DFT results

| Compound | Symmetry | Case | Functional | Remark | Result | measured |
|---|---|---|---|---|---|---|
| orthorhombic MnFePtNi | #65 | 1.5 GPa | r2SCAN meta-GGA | - | density of states within about 0.2 eV of the Fermi energy 0.762 states/eV per atom; spin polarisation near the Fermi level -6.18 %; largest atomic spin magnetic moment 2.960 μ_B | - |
| tetragonal ordered Ge0.25Si0.75 | #115 | - | MACE-MPA-0 (machine-learned potential) | - | modulus of rigidity (Hill average) 45.68 GPa; VRH-averaged elastic modulus E 115.1 GPa; elastic stiffness constant C11 150.7 GPa; elastic stiffness constant C12 28.00 GPa; elastic stiffness constant C13 59.93 GPa; elastic stiffness constant C33 122.3 GPa | - |
| orthorhombic Pb2YTaF12 | #21 | - | DFT-LDA | - | volume 13.7 A^3/atom | - |
| rhombohedral LuAl3O6 | #146 | -1.6% uniaxial deformation along [1-100] | r2SCAN meta-GGA | - | theoretical direct band gap 5.857 eV | - |
| Ruddlesden-Popper Ba2PbO4 | I4/mmm | +5.4% shear strain between [001] and [110] | DFT (PBE) | - | mean distance to the closest neighbouring atom 2.290 Å | - |
| hexagonal LuNi5 | #191 | - | DFT (PBEsol) | - | volume 12.7 A^3/atom | volume 13.39 Å³/atom (diffraction) |
| KAgGeF6 | F-43m | - | PBE0@PBE | - | theoretical VBM–CBM gap 5.13 eV | - |
| monoclinic ordered Ga0.75Al0.25P0.75As0.25 | #8 | under biaxial strain of +1.5% in the (010) plane | HSE06@PBE | - | theoretical VBM–CBM gap 2.00 eV | - |
| tetragonal BaO2 | I4/mmm | - | LAK | - | volume 17.1 A^3/atom | volume 16.33 Å³/atom (diffraction) |
| beta-ThNi2P2 | - | - | r2SCAN+rVV10 | doubtful: it includes the strain energy of another functional's geometry | enthalpy of formation -1.10 eV per atom | - |
| orthorhombic CdZn2Te3 | #20 | - | revPBE+D3 | - | enthalpy of formation -0.31 eV per atom | - |
| monoclinic ordered Hf0.5Ti0.5O2 | #8 | -2% uniaxial deformation along [010] | DFT (PBE) | doubtful | harmonic average of the effective mass of holes over crystal directions 3.877 m₀ | - |